Computed values

CdHgTe$_2$ (#123)
functional: DFT-r2SCAN
density of states within about 0.2 eV of the Fermi level: 0.445 states/eV per atom
mean Fermi velocity: 6.326 10⁵ m/s

Fe$_4$STe$_3$ (#107), pressurized to 6 GPa
functional: PBE+D3(BJ)
volume: 18 Å³ per atom

Ga$_3$Al$_2$As$_4$Sb (#160), (0001) in-plane biaxial strain of +0.8%
functional: DFT-PBEsol
lattice constant a: 4.107 Å
lattice constant c: 49.76 Å
density: 4.692 g/cm³
mean distance to the nearest neighbour: 2.473 Å
shortest distance from Al to its first shell of neighbours: 2.469 Å
longest distance from Al to its first shell of neighbours: 2.662 Å

BiSbSeTe2, sheet
functional: DFT-PBE
remark: doubtful
electron affinity: 4.5 eV

antifluorite Rb$_2$Se (#225)
functional: DFT-PBEsol
theoretical smallest direct gap: 2.181 eV

Zr$_4$WSi$_5$ (#166)
functional: PW91
theoretical band gap: 0.0 eV

W$_4$Ag$_3$ (#42), uniaxial [001] strain of -1.5%
functional: EAM (force field)
energy relative to the unstrained cell: 2.881 meV/atom
uniaxial stress, positive in tension: -3.656 GPa

D022 NbAl$_3$ (#139), (001) in-plane biaxial strain of +0.75%
functional: DFT-PBEsol
lowest optical phonon at the zone centre (negative if imaginary): 172.7 cm⁻¹

Li$_2$TaSbO$_6$ (#146)
functional: AM05
mean electron mass: 0.72 electron masses

B2 HfCo (Pm-3m)
functional: SCAN
remark: not the ground state
volume: 16 Å³ per atom
experiment: volume 15.84 Å³/atom (diffraction)

Cu$_6$CSe (#187)
functional: DFT-PBEsol
density: 7.936 g/cm³
mean distance to the nearest neighbour: 2.157 Å
lattice constant a: 3.990 Å
lattice constant c: 7.167 Å
mean distance from the Cu site to its first shell of neighbours: 2.359 Å

LiMnAs (#129), (001) in-plane biaxial strain of -0.5%
functional: DFT-PBE
net moment: 0.0 μB per atom